Simulation summary

HSE run on triclinic Au2HgGeTeSSe2 (space group No. 1), in the unit cell of Ag2HgGeTeSSe2 (remark: doubtful: this method may have relaxed the cell to another structure than the given one) finished: calculated minimum direct energy gap = 1.526 eV
DD-r2SCANH run on BeO (space group P63/m), at 3 GPa finished: calculated minimum direct energy gap = 10.41 eV [experimental value: BeO (P63mc) at ambient pressure: band gap 10.6 eV]
r2SCANh run on tetragonal trisodium orthovanadate (space group No. 121) finished: calculated minimum direct energy gap = 5.426 eV
r2SCAN+D3(BJ) run on orthorhombic Mg2Zn2S3Te (space group No. 38) finished: calculated minimum direct energy gap = 1.596 eV
GW (G0W0 from r2SCAN) run on alpha-SnSe (space group Pnma), +0.8% uniaxial strain along [100] finished: calculated minimum direct energy gap = 1.404 eV [experimental value: unstrained SnSe (orthorhombic (GeS-type, Pnma)): smallest direct gap 1.07 eV (single crystal, 20 K, photoreflectance)]
DD-r2SCANH run on Cu2ZnSiS4 (space group Pc), +2.4% biaxial strain in the (100) plane, other dimensions held finished: calculated minimum direct energy gap = 3.042 eV [experimental value: unstrained Cu2ZnSiS4 (wurtz-stannite, Pmn21): smallest direct gap 3.32 eV (300 K)]
HSE run on monoclinic Sr6SeTe5 (space group No. 12) finished: calculated minimum direct energy gap = 3.092 eV, hole eff. mass (directional harmonic avg.) = 0.373 m_e
vdW-DF3-opt1 run on monoclinic Rb2GaScO4 (space group No. 10) finished: calculated minimum direct energy gap = 2.965 eV
evGW0@r2SCAN run on CaZnP (space group C2/m), +1% uniaxial strain along [010] finished: calculated minimum direct energy gap = 1.547 eV
HSEsol run on monoclinic PbP2O6 (space group No. 12) finished: calculated minimum direct energy gap = 5.859 eV, hole eff. mass (directional harmonic avg.) = 1.837 m_e
r²SCAN run on rhombohedral Be3CdZn3S7 (space group No. 160) finished: calculated minimum direct energy gap = 2.393 eV
DD-RSH-CAM run on rhombohedral BiGaO3 (space group No. 161) finished: calculated minimum direct energy gap = 5.155 eV